Simulation summary

Formula & Symmetry & Case & Method & Remark & Result & expt. \\
\hline
LuB & P2$_1$/m, No. 11 & - & r2SCAN+D3(BJ) & - & electronic density of states near the Fermi level (within about 0.4 eV) 0.533 states/eV per atom & - \\
Hf$_4$P & Pm$\bar{3}$m, No. 221 & - & r2SCAN & without LO-TO splitting & highest phonon wavenumber at q = 0 (without LO–TO splitting) 497 cm^-1 & - \\
Ca$_3$InO & Pm$\bar{3}$m, No. 221 & - & WC & - & volume per atom 22.4 A^3/atom & - \\
3R-MoSe2 & R3m & -0.8% uniaxial strain along [0001] & PET-MAD-S 1.6+D3(BJ) (machine-learned potential) & - & isotropic average of the lattice thermal conductivity tensor at 300 K 40.87 W/(m K); lattice thermal conductivity κ$_⊥$ (normal to c) at 300 K 60.02 W/(m K); κ$_L$,c(300 K) 2.572 W/(m K); orientation-averaged phonon thermal conductivity at 300 K for isotopically pure material 45.38 W/(m K) & unstrained MoSe2 (P63/mmc): thermal conductivity = 2.5 W/(m K) (along c, 295 K, time-domain thermoreflectance), thermal conductivity = 35 W/(m K) (in the basal plane, 295 K, time-domain thermoreflectance) \\